DFT results

| Formula | Space group | Case | Method | Average volume per atom [Å³ per atom] | experimental value |
|---|---|---|---|---|---|
| Ga5AlN3As3 | P3m1 | - | PET-OMAD-S (machine-learned potential) | 16.3 | - |
| Nb5Sb | Cmmm | - | BEEF-vdW | 18.6 | - |
| IrCoNi2Al4 | Fmmm | - | PBEsol | 12.1 | - |
| Rh4NiCu5 | P3m1 | +1% biaxial strain in the (0001) plane | r2SCAN | 12.7 | - |
| Ta4CrW3N4 | I4mm | +1.5% biaxial strain in the (001) plane | HSE06 | 12.2 | - |
| Ta2Ru5Co | P4/mmm | (100) biaxial strain, ε = -1.5% | PBEsol | 13.7 | - |
| Na2AgAuS2 | P-6m2 | - | PBEsol | 20.3 | - |
| stibnite Sb2S3 | Pnma | ε_[001] = +1.5%, uniaxial | rev-vdW-DF2 | 24.4 | unstrained Sb2S3 (Pnma): volume 24.38 Å³/atom (293 K, diffraction) |
| NiAlPb | F-43m | - | HSEsol | 17.7 | - |
| MoCr3Al2C2 | P3m1 | -0.5% biaxial strain in the (10-10) plane | PET-OMat-S (machine-learned potential) | 11.6 | - |
| Na2BePbP2 | P3m1 | - | PBEsol | 21.6 | - |
| Ga5Al3N4As4 | R3m | - | PBEsol | 16.5 | - |